DFT-PBEsol run on rhombohedral F1 N1 Zn2 (space group R3m) finished: mass density = 5.119 g/cm^3, mean nearest-neighbour (NN) spacing = 1.962 Å, unit cell dimension a = 3.333 Å, length of lattice vector c = 16.57 Å, d_avg (Zn site to first-shell neighbours) = 1.931 Å
PBE+D3(BJ) run on trigonal Nb1 S7 Se1 W3 (space group P3m1) finished: E_f = -0.96 eV atom⁻¹
DFT-r2SCAN run on hexagonal K3 Sb1 (space group P63/mmc) finished: average electron effective mass = 0.17 m_0
DFT-PBE run on hexagonal Mn1 Sn3 Ti5 (space group P63/mcm) finished: calculated lowest unoccupied minus highest occupied band energy on the Brillouin-zone sampling grid (can exceed the band gap, 0 if smaller than 0.1 eV) = 0.00 eV
GW (G₀W₀@PBE) run on FeSi-type RuSi, +1.5% biaxial strain parallel to (001), zero out-of-plane strain (remark: doubtful: the step to a band edge, which was taken from another method's bands, may not hold here) finished: calculated E_gap = 0.30 eV; vs measured: unstrained RuSi (P213): band gap = 0.31 eV (activated resistivity)
DFT-PBEsol run on rhombohedral ordered In0.5Al0.5N (space group R-3m), (0001)-plane biaxial strain: -0.5% finished: calculated E_gap = 1.99 eV; vs measured: In0.5Al0.5N (alloy, wurtzite, P63mc): optical gap = 2.56 eV (film, sputtered on sapphire, degenerate n-type 10^20-10^21 cm-3, Burstein-Moss shifted)
PET-OMat-S (machine-learned potential) run on trigonal Al1 Ga2 In3 P6 (space group P31m) finished: volume per atom = 23.6 Å³/atom
rev-vdW-DF2 run on rhombohedral ordered Hf0.5Zr0.5Se2 (space group R-3m), pressure: 6 GPa finished: electronic density of states near the Fermi level (within about 0.2 eV) = 0.336 states/eV per atom
DFT-PBE run on cubic ZrO2 (space group Fm-3m) finished: lowest optical phonon frequency at Γ (imaginary shown as negative) = 219.9 1/cm
LAK run on hexagonal Mn2 P1 (space group P-62m) finished: electronic density of states near the Fermi level (within about 0.2 eV) = 0.671 states/eV per atom, DOS spin polarization near EF = -71.26 %, highest spin moment of any atom = 3.161 μB; vs measured: ordered moment = 0.02 μB (hexagonal, for Mn, 4.2 K, Mn I site)
DFT-PBEsol run on hexagonal ordered Ta0.5Nb0.5N (space group P-6m2), ordered P-6m2 structure with 62% unlike-atom pairs finished: E_f = -1.37 eV atom⁻¹
DFT-PBEsol run on cubic Mo1 Ni1 Si1 (space group F-43m) finished: electronic density of states near the Fermi level (within about 0.2 eV) = 1.113 states/eV per atom, Fermi velocity averaged over the Fermi surface = 2.089 10⁵ m/s, DOS spin polarization near EF = 18.09 %, highest spin moment of any atom = 0.910 μB, polarization-averaged intraband plasma energy = 3.492 eV, directionally averaged resistivity–mean free path product = 10.51 10⁻¹⁶ Ω m²
DFT-r2SCAN run on cubic Na2WO4, uniaxial strain ε = -4.5% along [111] (remark: doubtful) finished: average electron effective mass = 5.01 m_0
DFT-PBEsol run on cubic O6 Sn1 Sr2 Ti1 (space group Fm-3m), in the Sr2ZrSnO6 lattice finished: calculated lowest direct bandgap = 2.643 eV
DFT-PBE run on orthorhombic Au2 Ba1 Se4 Zr1 (space group Imm2) finished: electronic density of states near the Fermi level (within about 0.2 eV) = 0.200 states/eV per atom
DFT-r2SCAN run on tetragonal Al1 As2 Ga2 P1 (space group I-4m2) (remark: doubtful: it includes the strain energy of another functional's geometry) finished: E_f = -0.52 eV atom⁻¹
HSE06@PBE run on NaSi (space group C2/c), +0.8% biaxial strain in the (001) plane finished: calculated E_gap = 1.70 eV
DFT-PBEsol run on AlGa2N3 (space group Imm2), +1.5% biaxial strain in the (001) plane, other dimensions held (remark: without LO-TO splitting) finished: top zone-centre optical mode = 667 1/cm
PET-MAD-S 1.6 (machine-learned potential) run on hexagonal Al3 C4 Ti2 (space group P63/mmc) finished: Hill-averaged shear modulus GH = 144.9 GPa, Young's modulus (Voigt–Reuss–Hill average) = 340.4 GPa, C11 = 388.1 GPa, C12 = 122.1 GPa, C13 = 66.37 GPa, C33 = 305.4 GPa
DFT (LDA) run on PbSn4Te5 (space group I4/mmm), +2% biaxial strain in the (100) plane finished: ΔE vs. the undeformed cell = 7.510 meV per atom, average in-plane stress (tensile positive) = 1.853 GPa
SevenNet-l3i5 (machine-learned potential) run on trigonal Al1 Cu2 Ga1 O4 (space group P-3m1), (0001)-plane biaxial strain: -1.2% finished: ΔE vs. the undeformed cell = 2.731 meV per atom, average in-plane stress (tensile positive) = -3.451 GPa
PET-OMAD-S (machine-learned potential) run on tetragonal Li6 O4 Zn1 (space group P42/nmc) finished: volume per atom = 8.9 Å³/atom
PBE+U run on orthorhombic Co1 F7 Na2 Zn1 (space group Ima2) finished: volume per atom = 13.1 Å³/atom
GLLB-SC run on hexagonal ordered Ge1.5Si1.5N4 (space group P-6) finished: calculated E_gap = 4.83 eV